Calculated properties

[r2SCAN meta-GGA] CaYAlSi2 (Pnma): bulk modulus B_0 = 78 GPa
[r2SCAN meta-GGA] Ba5In2Se8 (Fmm2): calculated E_g^dir = 2.05 eV
[PBEsol, with HSE06's band energies] β-gallium(II) sulfide: acoustic-mode share of the resistance to electron transport, to the nearest 5 percent = 10 %, electron momentum scattering time = 13 fs, best-axis electron mobility from a full-matrix-element calculation = 50 cm²/(V s), abs(S) at n_e = 10¹⁸ cm⁻³ (same model) = 570 uV/K, n-type density-of-states effective mass from HSE06 bands = 2.78 m₀, basal-plane electron mobility (tetragonal, trigonal or hexagonal crystal) = 50 cm²/(V s)
[r2SCAN meta-GGA] hexagonal Ni₂Te (P6₃/mmc, hexagonal): calculated density = 8.74 g/cc, formation energy with respect to competing phases = 220 meV atom⁻¹, E_coh per atom = 3.77 eV/atom, density of states at the Fermi level = 0.79 per eV per atom
[GGA-PBEsol] orthorhombic TcPaGe (Pnma, orthorhombic): logarithmically averaged phonon energy ħω_log = 11.2 meV, clean-limit London penetration depth = 124 nm, coherence length ξ of the defect-free superconductor = 743 nm, twice the first moment of the Eliashberg function α²F(ω) = 86 meV²
[GGA-PBEsol] hexagonal AlTaB₄ (P6/mmm, hexagonal): V/N = 8.8 A^3/atom
[HSEsol] zincblende indium arsenide (F4̄3m, cubic): calculated E_g^dir = 0.41 eV, calculated band gap including spin-orbit coupling = 0.28 eV, calculated density = 5.70 g/cc, formation energy with respect to competing phases = -267 meV atom⁻¹; vs lab value: band gap = 0.42 eV (at 2 K, by photoluminescence, on a single crystal), band gap = 0.35 eV (zincblende, 300 K), density = 5.667 g/cm³ (cubic, 300 K)
[r2SCAN meta-GGA] triclinic Ta₅Zn₂Li₆Sb₅O₃₀ (P1, triclinic): calculated electronic band gap = 3.55 eV